DFT results

According to DFT-r2SCAN, Sr2Ru2P2N (space group C2/m) has a Sr-site V_zz of 2.45 ×10²¹ V/m², an electric field gradient asymmetry η at the strontium nucleus of 0.04, an abs(C_Q) for Sr of 18.1 MHz, a highest Sr NQR frequency of 3.02 MHz, a Ru-site V_zz of 1.75 ×10²¹ V/m² and an electric field gradient asymmetry η at the ruthenium nucleus of 0.83.
According to DFT-r2SCAN, CGaMnTi (space group P-3m1) has a n(Ti 3d) per atom summed over filled states of 2.8, a titanium 3d band centre (filled states only, Fermi level at zero) of -2.47 eV, a n(Mn 3d) per atom summed over filled states of 5.6, a manganese 3d band centre (filled states only, Fermi level at zero) of -2.99 eV, a n(Ga 4s) per atom summed over filled states of 1.2 and a gallium 4s band centre (filled states only, Fermi level at zero) of -6.31 eV.
As measured, LiScSiO4 (Pnma) has a bulk modulus of 118 GPa (olivine, single crystal, 300 K, isothermal, K' fixed at 4, high-pressure X-ray diffraction). According to DFT-r2SCAN, LiScSiO4 (space group Pnma) has a shear modulus μ of 69.7 GPa, a modulus of elasticity of 174 GPa, a lateral contraction ratio ν of 0.24, a volumetric mass density of 3.20 g/cm^3, a bulk modulus under hydrostatic loading of 113 GPa and a universal anisotropy factor A_U of 0.08.
According to DFT-r2SCAN, C2N3OTi6 (space group C2/m) has an electronic density of states at the Fermi level N(E_F) of 0.26 per eV per atom.
According to DFT-HSE06, K4U3S10 (space group I4mm) has a calculated band gap of 0.19 eV.
As measured, Pb (Fm-3m) has a volume of 30.32 Å³/atom (diffraction). According to DFT-r2SCAN, Pb (space group Fm-3m) has a V/N of 31.2 A^3/atom.
At the r2SCAN+rVV10 level, Bi6GeSe10 (space group R-3m) shows an average Bi Bader charge of 1.10 e, an average Ge Bader charge of 0.75 e and an average Se Bader charge of -0.73 e.
At the r2SCAN+rVV10 level, AsLa6S2Sb3 (space group C2/m) shows a calculated E_g^SOC of 0.00 eV.
According to DFT-r2SCAN, O4Rb (space group Cmce) has a n(Rb 4p) per atom summed over filled states of 6.0, a rubidium 4p band centre (filled states only, Fermi level at zero) of -10.95 eV, a n(O 2p) per atom summed over filled states of 4.0 and an oxygen 2p band centre (filled states only, Fermi level at zero) of -5.85 eV.
At the DFT-r2SCAN level, C2CoLa (space group Amm2) shows a resistivity–mean free path product along the worst axis of 49.7 ×10⁻¹⁶ Ω m².
At the r2SCAN+rVV10 level, Br5ClFr2Nb (space group I4mm) shows a net spin moment of 0.00 μ_B/atom.
At the r2SCAN+rVV10 level, C5H6N2O2S (space group P-1) shows a calculated band gap of 2.67 eV.
At the r2SCAN+rVV10 level, AcLaS4 (space group Cm) shows a calculated direct band gap with SOC of 2.84 eV.
According to DFT-r2SCAN, CuLa2Pd4Sn3 (space group P-4m2) has an average La Bader charge of 1.62 e, an average Pd Bader charge of -0.88 e, an average Cu Bader charge of -0.06 e and an average Sn Bader charge of 0.12 e.
According to DFT-r2SCAN, CaF6LiTl (space group P42nm) has a r2SCAN-calculated gap in the absence of spin-orbit effects of 4.30 eV.
At the r2SCAN+rVV10 level, Hf2SbSe6 (space group C2/m) shows an average Bader volume per Hf atom of 13.1 Å^3, an average Bader volume per Sb atom of 19.3 Å^3 and an average Bader volume per Se atom of 31.9 Å^3.
According to DFT-r2SCAN, Ga3IrRh2 (space group P4/mmm) has an abs. cross section per particle volume (small sphere in water, 400–700 nm) of 15 μm²/μm³ and an abs. cross section per particle volume (small sphere in water, 700–1350 nm) of 7.2 μm²/μm³.
At the DFT-r2SCAN level, ScPd2Si2 (space group P4/nmm) shows an ε″ (interband, 3 eV) of 13 and an ε″ (interband, 5 eV) of 6.3.
According to DFT-r2SCAN, Cu7Zn3 (space group C2/m) has a copper 3d density of states at the Fermi energy per eV per copper atom of 0.088 and a zinc 3d density of states at the Fermi energy per eV per zinc atom of 0.007.
According to DFT-r2SCAN, Al2FeNiPt2Ti2 (space group P-4m2) has an Al-site V_zz of -0.28 ×10²¹ V/m², an electric field gradient asymmetry η at the aluminum nucleus of 0.80, an abs(C_Q) for Al of 1.00 MHz and a highest Al NQR frequency of 0.273 MHz.
At the r2SCAN+rVV10 level, In2S2Se (space group P-3m1) shows a S-site V_zz of -5.03 ×10²¹ V/m², an electric field gradient asymmetry η at the sulfur nucleus of 0.00, an abs(C_Q) for S of 8.44 MHz and a highest S NQR frequency of 4.22 MHz.
At the DFT-r2SCAN level, Ir5Pt4 (space group I4/mmm) shows a shear modulus μ of 139 GPa, a modulus of elasticity of 364 GPa, a lateral contraction ratio ν of 0.31, a volumetric mass density of 21.9 g/cm^3, a bulk modulus under hydrostatic loading of 323 GPa and a universal anisotropy factor A_U of 0.07.
At the DFT-r2SCAN level, AgCaS4Sn2 (space group P2/m) shows an average Bader volume per Ag atom of 20.1 Å^3, an average Bader volume per Ca atom of 12.9 Å^3, an average Bader volume per Sn atom of 20.0 Å^3 and an average Bader volume per S atom of 26.6 Å^3.
At the DFT-r2SCAN level, CrMo4Nb3 (space group P4/mmm) shows an abs. cross section per particle volume (small sphere in water, 400–700 nm) of 11 μm²/μm³ and an abs. cross section per particle volume (small sphere in water, 700–1350 nm) of 3.5 μm²/μm³.